Compound; Symmetry; Case; Functional; Remark; Result; observed
Pt5Ge2; C2/c; -; r2SCAN; -; "density ρ 16.39 g/cm^3; energy above the lowest-energy combination of other phases 4 meV atom⁻¹; cohesive energy (E_coh) 5.51 eV/atom; DOS at the Fermi level 0.47 per eV per atom"; -
hexagonal dipotassium ditelluride; P63/mmc; -; r2SCAN; -; V/N 42 Å3/atom; KTe (P-62m): volume = 43.66 Å³/atom (diffraction)
Cu2ZnSiTeSe3; Cm; -; HSE06; -; "calculated min. direct gap 1.37 eV; calculated SOC-corrected band gap 1.29 eV; density ρ 5.33 g/cm^3; energy above the lowest-energy combination of other phases 17 meV atom⁻¹"; -
(111)-oriented cubic ordered Hf0.5Ti0.5W2 surface; F-43m; -; PBEsol; -; γ_surf 3.4 J/m²; -
AgBiOTe; P4/nmm; (100) surface; r2SCAN+rVV10; about 0.6 eV more on a face of like energy; "semi-local DFT electron affinity (EA) 3.93 eV; semilocal IP 4.30 eV"; -
orthorhombic tin tetraborate; Pmn21; -; r2SCAN; -; "shear modulus G 126 GPa; E-modulus 293 GPa"; -
triclinic Li7 O6 Ta1; P1; -; r2SCAN; -; "density ρ 4.33 g/cm^3; energy above the lowest-energy combination of other phases 15 meV atom⁻¹; cohesive energy (E_coh) 4.96 eV/atom"; -
chalcopyrite silver aluminum telluride; -; -; r2SCAN+rVV10; -; "hole effective mass in the heaviest direction 0.70 m₀; separation ΔE between the top valence band and the next lower band at the hole band edge 0.19 eV; smallest energy separation to the next band among states near the valence band maximum 0.12 eV; energy separation between the VBM and the opposite-spin valence band edge 0.00 eV"; -
Bi2MnTe4; R-3m; -; r2SCAN+rVV10; -; "wavenumber of the lowest optical phonon at the Γ point 29 cm-1; maximum zone-center phonon frequency without the nonanalytic correction 157 cm-1"; -
stibioclaudetite (SbAsO3); -; (010) slab; band alignment (HSE06, as a correction to r2SCAN+rVV10); -; "HER driving force of conduction-band electrons at pH 7 from HSE06 2.28 eV; HSE06 driving force for water oxidation at pH 7 0.96 eV; min(HER margin, OER margin) at pH = 7 (HSE06, most stable surface) 0.96 eV"; -
(001)-oriented tetragonal N1 Ta1 Zr1 surface; P4/nmm; slab: large; RPBE; -; "Ead of H using RPBE 0.27 eV; Ead of N using RPBE 1.28 eV; DFT-RPBE ΔΔE_ads(H − N) -1.014 eV"; -
MnPd8Te2; C2/m; -; r2SCAN; -; bulk modulus B 110 GPa; -